Simulation summary

| Crystal | Space group | System | Method | Atomic volume [Å³/atom] | expt. |
|---|---|---|---|---|---|
| CBr2Te4 | Pna21 | - | r2SCAN+rVV10 | 32 | - |
| FeIr3 | Pm-3m | +0.75% biaxial strain in the (111) plane | GGA-PBEsol | 14 | - |
| C4Cl3CoO4Si | R3, #146 | - | r2SCAN+D3(BJ) | 19 | - |
| Al7InAs7P | Cm, #8 | +1.5% isotropic strain within the (100) plane | SevenNet-0 (machine-learned potential) | 24 | - |
| MgGeO3 | R3, #146 | - | GGA-PBEsol | 10 | MgGeO3 (C2/c): volume = 10.88 Å³/atom (293 K, diffraction) |
| Tl6WO12 | R-3 | - | PET-OMat-S (machine-learned potential) | 14 | - |
| PtCsFrH2 | P4/mmm, #123 | - | GGA-PBEsol | 25 | - |
| TiCaAs2O8 | C2/m, #12 | - | MACE-MPA-0 (machine-learned potential) | 14 | - |
| Ga12AuPtSr2 | I4/mmm, #139 | - | PET-OMAD-S (machine-learned potential) | 19 | - |
| InSbSTe2 | Imm2, #44 | - | GGA-PBEsol | 27 | - |
| Ca3BaS4 | Cmmm, #65 | P2/m ordering | r²SCAN | 26 | - |
| Ti3Hf3GeSi2 | P-62m, #189 | - | GGA-PBEsol | 17 | - |